With r2SCAN, we obtain for MoCd4 (Im-3m, #229) a lowest optical-branch frequency at the BZ center (negative for an imaginary mode) of 30.82 1/cm. Calculations on TlBiSTe (R3m, #160) with DD-RSH-CAM yield a computed minimum vertical band gap of 0.868 eV. Calculations on Ba2AuIn3 (Cm, #8) (biaxially strained by +3% in the (001) plane) with CHGNet 0.3.0 (machine-learned potential) yield a total energy per atom referenced to zero strain of 4.118 meV/atom and an average in-plane stress (tensile positive) of 0.679 GPa. With r2SCAN, we obtain for HgScAu2Si2 (Amm2, #38) a lattice constant a of 7.188 Å, a cell length b of 4.214 Å, a length of lattice vector c of 7.321 Å, a density ρ of 10.42 g/cm3, an average nearest-neighbor distance ⟨dNN⟩ of 2.628 Å and a mean bond length at the Hg site for 14-fold coordination of 3.220 Å. With PBEsol, we obtain for V4Pd (Fmmm, #69) an elastic-constant Debye temperature TD of 364.9 K. With r2SCAN, we obtain for ordered Mg0.4Cd0.2Zn0.4S (I-4m2, #119) an average electron effective mass of 0.23 m₀. With r2SCAN, we obtain for Lu3Zn2Ga (P4/mmm) a V/N of 20.7 A^3/atom. Calculations on Al5C3N (P63mc, #186) (+1% [11-20] uniaxial strain, lateral dimensions fixed) with vdW-DF3-opt2 yield a total energy per atom referenced to zero strain of 1.102 meV/atom and a longitudinal stress in uniaxial tension (+) or compression (−) of 3.189 GPa. With HISS+SOC, we obtain for ordered RbLi2P0.5Sb0.5 (Pmm2, #25) (in the unit cell of Cs2Li4PSb) a computed minimum vertical band gap of 1.090 eV. Calculations on ZrSc2Pt3Pd3In3 (Imm2, #44) (biaxially strained by +2% in the (100) plane) with MS0 yield an electronic density of states near the Fermi level (within about 0.4 eV) of 0.474 states/eV per atom, a total energy per atom referenced to zero strain of 9.232 meV/atom and an average in-plane stress (tensile positive) of 4.242 GPa. Calculations on InAl3N3P (Pm, #6) with r2SCAN yield a computed VBM–CBM gap of 0.41 eV. With HSE12s, we obtain for TiPt3 (I4/mmm, #139) (in the unit cell of TiAl3) a computed VBM–CBM gap of 0.00 eV. With PET-MAD-S 1.6 (machine-learned potential), we obtain for MgScHf (P3m1, #156) (remark: without LO-TO splitting) an ω_max(Γ) of 224 1/cm. With vdW-DF2, we obtain for zircon-type scandium vanadate a computed minimum vertical band gap of 2.374 eV. Measurements on it find an optical gap of 3.49 eV (77 K, lowest band of the luminescence excitation spectrum). Calculations on YAlIn2N4 (P-42m, #111) with PET-OMat-S (machine-learned potential) yield a stiffness matrix element C44 of 66.99 GPa, a Hill-averaged Poisson ratio of 0.327, a speed of sound (longitudinal, polycrystalline) of 5.950 km s⁻¹, a shear sound speed (polycrystalline) of 3.017 km s⁻¹ and an elastic-constant Debye temperature TD of 407.4 K. With r2SCAN, we obtain for K3Cu3P2 (R-3m, #166) (external pressure of 1 GPa) a computed minimum vertical band gap of 1.447 eV. With PET-MAD-S 1.6 (machine-learned potential), we obtain for ordered TiMo0.5W0.5Ge2Si2 (C222, #21) a bulk modulus K of 156 GPa. Calculations on NaAcSeTe (R3m, #160) with BEEF-vdW yield an average electron effective mass of 0.53 m₀. With HSE06, we obtain for HgZn5S4Te2 (R3) (+4.5% shear strain between [11-20] and [0001]) (remark: without LO-TO splitting) an ω_max(Γ) of 310 1/cm. Calculations on TaPd2Al (P4/mmm, #123) (biaxially strained by +2% in the (001) plane) with HISS+SOC yield a computed VBM–CBM gap of 0.00 eV. Calculations on Mg2Sc6N (Fm-3m, #225) with LDA yield a V/N of 19.8 A^3/atom. Calculations on Lu3ScSe3O4 (Amm2, #38) with r2SCAN+D3(BJ)-ATM (remark: doubtful) yield a long-wavelength refractive index n∞ averaged over polarisation directions of 4.045. Calculations on MoCo3 (I4/mmm, #139) with LDA yield a net magnetic moment μ of 0.33 μB/atom. Calculations on NiWO4 (nickel tungstate) (P2/c, #13) (biaxially strained by -1.5% in the (100) plane) with PBEsol (remark: not the ground state) yield a net magnetic moment μ of 0.33 μB/atom. Calculations on RbBa2TaO5 (Immm) with PBEsol yield a lowest optical-branch frequency at the BZ center (negative for an imaginary mode) of 51.34 1/cm, a direction-averaged optical dielectric constant of 4.214 and a long-wavelength refractive index n∞ averaged over polarisation directions of 2.053. Calculations on MgSnTe2 (R-3m) (at 1.5 GPa) with HSE12s yield a computed VBM–CBM gap of 0.00 eV. Calculations on KSnAs (P3m1, #156) with r2SCAN yield a density ρ of 4.043 g/cm3, an average nearest-neighbor distance ⟨dNN⟩ of 2.918 Å, a lattice constant a of 4.131 Å, a length of lattice vector c of 6.469 Å and an avg. NN distance at the K site (3 neighbors) of 3.296 Å. With AFQMC, we obtain for cubic perovskite strontium metasilicate a cohesive energy per atom of 5.993 eV/atom. Calculations on Y2LuAlO (P4/mmm, #123) (external pressure of 5 GPa) with optB86b-vdW yield an electronic density of states near the Fermi level (within about 0.2 eV) of 0.548 states/eV per atom. Calculations on Rb4CdP2 (R-3m, #166) with DSH yield a computed VBM–CBM gap of 1.81 eV. With r2SCAN, we obtain for KYF4 (P4/mmm) a heat of formation of -4.03 eV/atom. Calculations on Ta2Au (I4/mcm, #140) with r2SCAN yield a density ρ of 17.06 g/cm3, an average nearest-neighbor distance ⟨dNN⟩ of 2.684 Å, a lattice constant a of 6.511 Å, a length of lattice vector c of 5.133 Å and an avg. NN distance at the Ta site (15 neighbors) of 3.145 Å.